Computed values

WC gives MgZn5O6 (P-3m1) (-3% uniaxial strain along [11-20], other dimensions held) an average electron effective mass of 0.23 m_0.
PBEsol gives Heusler TiRu2Al (Fm-3m) a crystal density of 8.411 g/cm3, a mean nearest-neighbor separation of 2.609 angstrom, a lattice constant a of 6.025 angstrom and an avg. NN distance at the Ru site (8 neighbors) of 2.609 angstrom.
EAM (force field) gives Zr$_5$CuPb$_3$ intermetallic (#193) (-1% biaxial strain in the (10-10) plane) an E$_{strain}$ of -2.748 meV atom⁻¹ and an avg. in-plane stress (+ = tension) of 0.842 GPa.
PBE gives the tantalum niobium nitride TaNbN$_2$ (#44) a formation energy of -1.20 eV per atom.
PBE predicts that the yttrium titanium aluminum carbide Y$_3$Ti$_3$Al$_2$C$_2$ (#99) (+4.5% biaxial strain in the (100) plane) has a mean atomic volume of 20.0 Å3/atom.
r2SCAN gives elpasolite NaCs$_2$SbCl$_6$ an average electron effective mass of 0.60 m_0.
PBE+U predicts that CdCr$_4$Sb$_3$O$_{12}$ (#204) has a net magnetic moment μ of 0.55 Bohr magnetons per atom.
r2SCAN predicts that Be5Zn (P6/mmm) (remark: doubtful: it includes the strain energy of another functional's geometry) has a formation energy of 0.14 eV per atom.
r2SCAN gives the copper manganese fluoride Cu$_2$MnF$_8$ (#14) a net magnetic moment μ of 0.45 Bohr magnetons per atom.
B3LYP gives Pb$_4$SnSSe$_4$ (#107) a calculated energy gap of 0.90 eV.
r2SCAN gives BiLiTeO$_6$ (#74) (+1% biaxial strain in the (001) plane) a mean atomic volume of 15.6 Å3/atom.
GW (G0W0 from PBE) gives LiBaP (P-6m2) a calculated energy gap of 1.24 eV.
RPBE gives Ba2BiNbO6 (Amm2) (remark: doubtful) an orientationally averaged effective hole mass (harmonic average) of 0.265 m_0.
PBE predicts that Ru2Co4NiPt (P2/m) (+1.5% biaxial strain in the (010) plane) has a mean density of states in a window of roughly ±0.2 eV centred on E$_F$ of 1.455 states/eV per atom, a spin polarisation in the vicinity of the Fermi level of -25.56 %, a largest local magnetic moment (spin contribution) of 1.863 μ_B, an E$_{strain}$ of 5.896 meV atom⁻¹ and an avg. in-plane stress (+ = tension) of 5.307 GPa.
MACE-MPA-0 (machine-learned potential) gives rock-salt TlCl a mean atomic volume of 35.0 Å3/atom. Experimentally, TlCl (Pm-3m) has a volume of 29.68 Å³/atom (diffraction).
PBE+D3(BJ) predicts that α-quartz SiO$_2$ (-1.5% biaxial strain in the (0001) plane) has an average electron effective mass of 0.49 m_0. Experimentally, SiO2 (amorphous) has an electron mass of 0.5 m_e (film, tunnelling effective mass, thermally grown thin oxide, Fowler-Nordheim tunnelling).
HSE06@PBE predicts that AgNO3 (R-3c) (on the lattice of NaNO3) has a calculated energy gap of 3.17 eV.
PBEsol predicts that the gallium lutetium oxide GaLu$_3$O$_6$ (#146) (remark: doubtful) has an orientationally averaged effective hole mass (harmonic average) of 3.175 m_0.
PBE gives PtCd$_2$ intermetallic (#225) a mean density of states in a window of roughly ±0.2 eV centred on E$_F$ of 0.305 states/eV per atom, a mean Fermi speed of 10.92 10⁵ m/s, a shear modulus (VRH average) of 16.04 GPa, a Young's modulus (Voigt–Reuss–Hill average) of 45.33 GPa, a c$_{11}$ of 108.5 GPa and a c$_{12}$ of 76.44 GPa.
r2SCAN predicts that MgCu$_2$SiS$_4$ (#164) has a mean density of states in a window of roughly ±0.2 eV centred on E$_F$ of 0.392 states/eV per atom.
PET-OMat-S (machine-learned potential) gives the lithium tantalum niobium oxide Li$_2$TaNbO$_6$ (#148) (remark: without LO-TO splitting) an ω$_{max}$(Γ) of 866 1/cm.
PET-OMat-S (machine-learned potential) gives CsKAgSbCl6 (P42/mmc) a c$_{44}$ of 5.39 GPa, a ν$_H$ of 0.346, a longitudinal acoustic velocity (polycrystalline average) of 3.083 km/s, a v$_t$ (polycrystal) of 1.494 km/s and an elastic Debye temperature θ$_D$ of 158.1 K.
revTPSS predicts that Ca2PBr (P-6m2) has an orientationally averaged effective hole mass (harmonic average) of 0.936 m_0.
PBE predicts that Pt$_2$GeSi (#11) has an avg. NN distance at the Pt site (10 neighbors) of 2.742 angstrom.